DFT results

Within r2SCAN meta-GGA, Li2Sn2C3 (R3m) (+1.6% biaxial strain in the (0001) plane, other dimensions held) is found to have a D(E) averaged from about 0.2 eV below to about 0.2 eV above EF of 0.332 states/eV per atom.
HfTiO4 (P-3m1) was studied in HSEsol, where its calculated energy gap equals 5.02 eV. Experiment gives HfTiO4 (orthorhombic, Pbcn) an optical gap of 3.42 eV (film, annealed, indirect allowed transition, XPS Hf:Ti 0.38:0.62, optical absorption).
Within r2SCAN meta-GGA, hexagonal Co₄GeTi (P-6m2, no. 187) is found to have a D(E) averaged from about 0.2 eV below to about 0.2 eV above EF of 1.202 states/eV per atom, a spin polarisation in the vicinity of the Fermi level of -45.31 % and a largest atomic spin magnetic moment of 1.475 Bohr magnetons.
Within DFT (PBE), orthorhombic FePd₂Pt (Fmmm, no. 69) (spins alternating (010) planes) is found to have a mean atomic volume of 14.7 Å³/atom.
orthorhombic PZO (PbZrO₃) (Amm2, no. 38) was studied in DFT (PBE), where its a-axis lattice constant equals 4.165 Å, its b equals 5.926 Å, its lattice parameter c equals 6.080 Å, its mass density equals 7.666 g cm⁻³, its mean nearest-neighbour (NN) spacing equals 2.113 Å and its shortest center-to-vertex distance in the Pb coordination polyhedron equals 2.381 Å. Measurements on it find a = 4.134, b = 5.89, c = 5.897 Å (diffraction, on the paper's own axes). Measurements on PbZrO3 (Pbam) find a density of 8.3 g/cm³.
Within DFT (PBE), HfTi2C3 (P-3m1) is found to have a mean atomic volume of 11.0 Å³/atom.
zinc-blende BeSe (F-43m) (-2.4% uniaxial strain along [111]) was studied in DFT (PBEsol), where its calculated energy gap equals 2.25 eV. Experiment gives unstrained BeSe (adamantine, F-43m) a band gap of 4.3 eV (300 K).
Within DFT (PBEsol), hexagonal GeSiO₄ (P6₃mc, no. 186) is found to have an average electron effective mass of 0.47 m_e.
orthorhombic In₃AlP₃As (Amm2, no. 38) (at 1 GPa) was studied in DFT (PBE), where its maximum distance from Al to its first-shell neighbors equals 2.704 Å and its volume change equals -1.316 %.
Within DFT (PBEsol), double perovskite Ba₂ZnMoO₆ (-2.25% biaxial strain in the (001) plane, other dimensions held) is found to have a mean nearest-neighbour (NN) spacing of 2.096 Å, a shortest center-to-vertex distance in the O coordination polyhedron of 1.902 Å and a maximum distance from O to its first-shell neighbors of 2.118 Å.
rhombohedral CdB₂ZrO₆ (R-3, no. 148) (+1% biaxial strain in the (0001) plane) was studied in HSE06@PBE, where its calculated energy gap equals 5.39 eV.
orthorhombic Fe₂CTe (Pmc2₁, no. 26) was studied in SCAN (remark: doubtful: it includes the strain energy of another functional's geometry), where its E_f equals 0.63 eV/atom.
ZrO2 (P42/nmc) (at 4 GPa) was studied in DFT (PBE), where its calculated minimum vertical band gap equals 4.135 eV. When ZrO2 (tetragonal, P42/nmc) is measured, the smallest direct gap is 5.87 eV (film, nanostructure, 5 nm layers in Al2O3 nanolaminate, Al2O3 absorption subtracted, optical transmission and reflection).
rhombohedral InGaO₃ (R-3, no. 148) (+2% biaxial strain in the (0001) plane) was studied in r2SCAN+rVV10 (remark: without LO-TO splitting), where its highest Γ-point phonon frequency equals 643 cm⁻¹.
Within PET-OMAD-S (machine-learned potential), hexagonal TlBi₂ (P6/mmm, no. 191) is found to have a Voigt–Reuss–Hill shear modulus of 9.96 GPa, a Hill-averaged Young's modulus of 27.82 GPa, an elastic constant C11 of 62.03 GPa, an elastic constant C12 of 49.13 GPa, an elastic constant C13 of 24.65 GPa and an elastic constant C33 of 82.12 GPa.
hexagonal PtSTe (P-6m2, no. 187) was studied in TPSS (remark: doubtful: it includes the strain energy of another functional's geometry), where its E_f equals 0.12 eV/atom.